Compound & Space group & System & Method & Remark & Result & lab value \\
\hline
Pb$_{4}$AsI$_{5}$ & C2/m & - & rev-vdW-DF2 & - & hole effective mass (harmonic mean over directions) 0.208 m0 & - \\
La$_{3}$P$_{2}$Se & C2/m & - & PBEsol & - & DOS within ~0.4 eV of E$_{F}$ 0.306 states/eV per atom; largest normal-mode wavenumber at the simulation cell's Brillouin-zone center 269.6 cm⁻¹ & - \\
ordered Ba$_{0.5}$Sr$_{0.5}$HfO$_{3}$ & R3 & applied [0001]–[11$\bar{2}$0] shear of +0.75% & PBEsol & - & energy difference ΔE with respect to the unstrained lattice 0.114 meV per atom; shear stress 0.321 GPa & - \\
NbZr2CN2 & Imm2 & - & r2SCAN+rVV10 & - & volume 11.8 Å3/atom & - \\
ZrSc$_{7}$Sb$_{4}$ & I$\bar{4}$2m & - & SOGGA & - & enthalpy of formation -0.83 eV/atom & - \\
Pt5Sn & P-62m & - & HSE06 & - & volume 15.9 Å3/atom & - \\
B$_{2}$NP & P$\bar{4}$m2 & [001] axis strained uniaxially by -2% & HSE06 & - & theoretical minimum direct energy gap 1.383 eV & - \\
YPt$_{3}$P & P4mm & (001) biaxial strain, ε = -3% & optB86b-vdW & without LO-TO splitting & maximum zone-center phonon frequency (no LO-TO splitting) 446 cm⁻¹ & - \\
TiNiAl & P6$_{3}$/mmc & - & MACE-MPA-0 (machine-learned potential) & - & compression modulus 132 GPa & - \\
Sr$_{4}$Mg$_{2}$BiAsSb$_{2}$ & Pm & cell parameters taken from Ba$_{4}$Mg$_{2}$BiAsSb$_{2}$ & HSE12s & - & theoretical electronic band gap 1.24 eV & - \\
Sc3Ru2Zn & P4/mmm & - & HSE06 & - & enthalpy of formation -0.68 eV/atom & - \\
HgPbS$_{2}$ & P$\bar{4}$m2 & - & PBEsol & doubtful & mean high-frequency relative permittivity 8.519; directionally averaged long-wavelength refractive index 2.919 & - \\
Mg4Pt3AuGa2 & C2 & +1% biaxial strain in the (001) plane & WC & - & volume 18.0 Å3/atom & - \\
MgLu3O & Pmmm & - & SevenNet-l3i5 (machine-learned potential) & doubtful: it relaxed to a cell whose proportions differ from the given one's by over 8% & volume 20.5 Å3/atom & - \\
ZnAl$_{2}$SeTe$_{3}$ & P1 & - & SG4 & - & volume 28.1 Å3/atom & - \\
KRhF$_{6}$ & R$\bar{3}$ & - & PBEsol & - & total magnetic moment per atom 0.25 μB/atom & - \\
TaWGeSi3 & P4mm & - & HSEsol & - & DOS within ~0.4 eV of E$_{F}$ 0.181 states/eV per atom & - \\
ordered Mg$_{0.4}$Zn$_{0.6}$S$_{0.4}$Se$_{0.2}$Te$_{0.4}$ & Cm & - & mBJ & - & theoretical electronic band gap 2.51 eV & - \\
B2 CsI & - & under 1 GPa pressure & LDA & - & volume 40.7 Å3/atom & CsI (Pm-3m) at ambient pressure: volume 47.62 Å³/atom (diffraction) \\
Mg2AuCu3 & R-3m & - & r2SCAN & - & density 7.952 g/cm³; average nearest-neighbor distance 2.634 Å; a 4.935 Å; c-axis length 12.96 Å; ⟨d⟩ from the Au site to its 12 NNs 2.748 Å & - \\
Be$_{3}$ZnSeTe$_{3}$ & Pm & (100) biaxial strain, ε = +1% & HSE06 & - & a 6.905 Å; lattice parameter b 4.025 Å; c-axis length 7.012 Å; density 5.019 g/cm³; average nearest-neighbor distance 2.385 Å; minimum distance from Se to its nearest neighbors 2.293 Å & - \\
ordered AgBTe$_{1.5}$Se$_{0.5}$ & C2 & - & TPSS & - & volume 22.8 Å3/atom & - \\
Lu$_{3}$AsS$_{2}$ & P$\bar{3}$m1 & - & PET-OMat-S (machine-learned potential) & without LO-TO splitting & maximum zone-center phonon frequency (no LO-TO splitting) 284 cm⁻¹ & - \\
BN & R3m & - & r2SCAN & without LO-TO splitting & maximum zone-center phonon frequency (no LO-TO splitting) 1277 cm⁻¹ & BN (hexagonal, AA' stacking, P63/mmc): highest zone-centre phonon 1367 cm⁻¹ (infrared spectroscopy) \\